DFT results

tetragonal ordered TaW<sub>0.8</sub>Mo<sub>0.2</sub> in P4/mmm
functional: r2SCAN meta-GGA
density of states within about 0.2 eV of the Fermi level: 0.696 states/eV per atom

tetragonal ZrTiNbSb in I4/mmm
functional: PET-OMat-S (machine-learned potential)
transverse speed of sound in a polycrystal: 2.490 km/s
elastic Debye temperature: 307.0 K

epsilon-InSe in P-6m2, sheet, 3 layers
functional: r²SCAN+D3(BJ)
mean distance to the nearest neighbour: 2.644 Å
height between the outermost atoms: 22.21 Å
mean spacing of the layers: 8.444 Å

monoclinic Cs<sub>4</sub>RuO<sub>4</sub> in C2/m, (010)-oriented surface, 9.9 Å film
functional: r²SCAN+rVV10
largest spin moment on one atom: 1.126 μB

orthorhombic Zr<sub>4</sub>N<sub>4</sub>AtI<sub>3</sub> in Fmm2
functional: r²SCAN+rVV10
remark: doubtful: it includes the strain energy of another functional's geometry
energy of mixing from ZrNAt and ZrNI in the Pmmn structure: -0.007 meV/atom

Pd2Pt8Ag in C2/m
functional: EAM (force field)
elastic Debye temperature: 252.2 K

Fe2Pd8Ag in C2/m, (100) surface, 6.6 Å film
functional: DFT (PBEsol)
surface energy: 2.13 J/m2

MnFe4CoNi2 in P2/m
functional: HSEsol
density of states within about 0.4 eV of the Fermi level: 0.449 states/eV per atom
spin polarisation near the Fermi level: -53.63 %
largest spin moment on one atom: 3.556 μB

trigonal Ga<sub>2</sub>Al<sub>2</sub>P<sub>3</sub>As in P3m1
functional: HSE06 hybrid DFT
volume: 21.1 Å³/atom

VPd<sub>2</sub>, (100) film, about 12 Å thick
functional: HSE06 hybrid DFT
density of states within about 0.2 eV of the Fermi level: 0.573 states/eV per atom

Nb2In in P21/m
functional: OFR2
remark: doubtful: the average over energy may be far from the value at the Fermi level itself, and can even change the other way
density of states within about 0.4 eV of the Fermi level: 0.712 states/eV per atom

tetragonal Ti<sub>4</sub>NiCu in P4/mmm
functional: DFT (PBEsol)
density of states within about 0.4 eV of the Fermi level: 0.766 states/eV per atom
shear modulus (Hill average): 62.97 GPa
Young's modulus (Hill average): 165.1 GPa
elastic constant C11: 238.2 GPa
elastic constant C12: 80.08 GPa
elastic constant C13: 124.6 GPa

RbC in Pnma, (010) surface, 9.4 Å film
functional: AM05
ionization potential: 2.44 eV

orthorhombic InAlPSb in Pmc2<sub>1</sub>, neutral Sb-on-In antisite defect, 32-atom cell
functional: DFT-LDA
calculated widest gap near the Fermi level: 0.279 eV
calculated gap between filled and empty levels: 0.279 eV

tetragonal MgTi<sub>2</sub>Pt<sub>2</sub> in P4/mbm, (100)-oriented surface, 3.8 Å film
functional: r²SCAN+SOC
surface energy: 2.03 J/m2

Sc3O in P63/mcm, neutral Sc vacancy, 24-atom cell
functional: HSE06 hybrid DFT
density of states within about 0.4 eV of the Fermi level: 0.728 states/eV per atom

tetragonal MgTiCuIn in P4mm, (110)-oriented surface, 6.4 Å film
functional: r2SCAN meta-GGA
mean distance to the nearest neighbour: 2.693 Å
distance between the film's outermost nuclei: 4.735 Å
shortest distance between two atoms: 2.512 Å

monoclinic MgLa<sub>2</sub>Co<sub>2</sub> in C2/m, (010)-oriented surface, 11.4 Å film
functional: DFT (PBEsol)
surface energy: 0.98 J/m2

trigonal Ba<sub>3</sub>NbTi<sub>2</sub>O<sub>9</sub> in P-3m1, neutral missing O atom (next to 1 Nb and 1 Ti), 30-atom cell, from the pure elements
functional: MACE-MPA-0 (machine-learned potential)
formation energy: 5.87 eV

monoclinic MgNi<sub>2</sub>Cu<sub>3</sub> in C2/m, Pt atom occupying a Cu lattice site, 1 in 18
functional: optB86b-vdW
remark: doubtful: it includes the strain energy of another functional's geometry
substitution energy: -0.88 eV

Fe<sub>4</sub>CoAl, (110) film, about 8 Å thick, with Sn for the outermost Al
functional: r2SCAN meta-GGA
density of states within about 0.2 eV of the Fermi level: 0.508 states/eV per atom
spin polarisation near the Fermi level: -42.72 %
largest spin moment on one atom: 2.982 μB

tetragonal V<sub>4</sub>N<sub>3</sub> in I4/mmm, (100)-oriented surface, 10.1 Å film
functional: HSE06 hybrid DFT
density of states within about 0.2 eV of the Fermi level: 0.399 states/eV per atom

TiGa in P-1, neutral H interstitial, 32-atom cell
functional: r2SCAN meta-GGA
density of states within about 0.4 eV of the Fermi level: 0.670 states/eV per atom

monoclinic Al<sub>5</sub>P<sub>2</sub>As<sub>2</sub>Sb in Cm, Sn atom occupying an Al lattice site (next to 1 As and 3 P), 1 in 15
functional: HSEsol
remark: doubtful
net spin moment of the cell: 1 μB

NbRu2Fe in P4/mmm, (110) surface, 8.8 Å film
functional: r2SCAN meta-GGA
work function: 4.62 eV

CoCuAl in P21/m, (100) surface, 11.5 Å film
functional: r²SCAN+rVV10
remark: doubtful: it includes the strain energy of another functional's geometry
surface energy: 2.12 J/m2

tetragonal Zr<sub>2</sub>AgIn in P4/mmm, (110)-oriented surface, 4.4 Å film
functional: HSE06 hybrid DFT
density of states within about 0.2 eV of the Fermi level: 0.950 states/eV per atom

α-cristobalite GeO2 in P41212
functional: r2SCAN meta-GGA
volume: 14.9 Å³/atom
experiment: GeO2 (P42/mnm): volume = 9.22 Å³/atom (diffraction)

tetragonal Pt<sub>5</sub>Al in P4/mmm
functional: HSE06 hybrid DFT
density of states within about 0.2 eV of the Fermi level: 0.762 states/eV per atom

monoclinic MnAsSe<sub>4</sub> in C2/m, sheet, 2 layers
functional: r²SCAN+rVV10
magnetic moment: 0.40 μB/atom

tetragonal Ni<sub>5</sub>SiAs in P4/mmm
functional: r²SCAN+rVV10
volume: 11.5 Å³/atom

rhombohedral TiCoPtGa in R3m, neutral missing Co atom, 32-atom cell
functional: PBEsol+DMFT
largest lasting moment of a d shell in the paramagnet: 1.293 μB
largest instantaneous moment of a d shell: 1.685 μB